{"formula": "Hf4Fe4Cu2Rh2AlIn3", "sg": "Fmm2", "xc": "PBEsol", "mean density of states in a window of roughly ±0.4 eV centred on E_F [states/eV per atom]": 0.639, "maximum site-projected spin moment [Bohr magnetons]": 1.093}
{"formula": "FeCo2B2", "sg": "P4/mbm", "xc": "PBEsol", "lowest zone-centre optic mode frequency (negative when imaginary) [cm^-1]": 93.48}
{"formula": "RbTeO4F", "sg": "P-1", "xc": "PBEsol", "effective mass of electrons [m_e]": 1.41}
{"formula": "SrPbPCl", "sg": "Pmm2", "xc": "rVV10", "median optical transition energy [eV]": 3.303}
{"formula": "Cu2Sb-type AlMnGe", "case": "+1% uniaxial strain along [100], other dimensions held", "xc": "optB88-vdW", "calculated band gap [eV]": 0.00, "expt.": "unstrained AlMnGe (P4/nmm): band gap = 0 eV (metallic, no gap)"}
{"formula": "Zn4Cu3Ag", "sg": "P4/mmm", "case": "-1.5% uniaxial strain along [001]", "xc": "r²SCAN+D3(BJ)", "V/N [Å^3/atom]": 12.9}
{"formula": "In2CaSiO6", "sg": "Cc", "xc": "r²SCAN", "V/N [Å^3/atom]": 13.1}
{"formula": "HgCsN3O6", "sg": "R3", "case": "-4.5% biaxial strain in the (0001) plane", "xc": "PBEsol+D3(BJ)", "remark": "doubtful", "hole eff. mass (directional harmonic avg.) [m_e]": 1.228}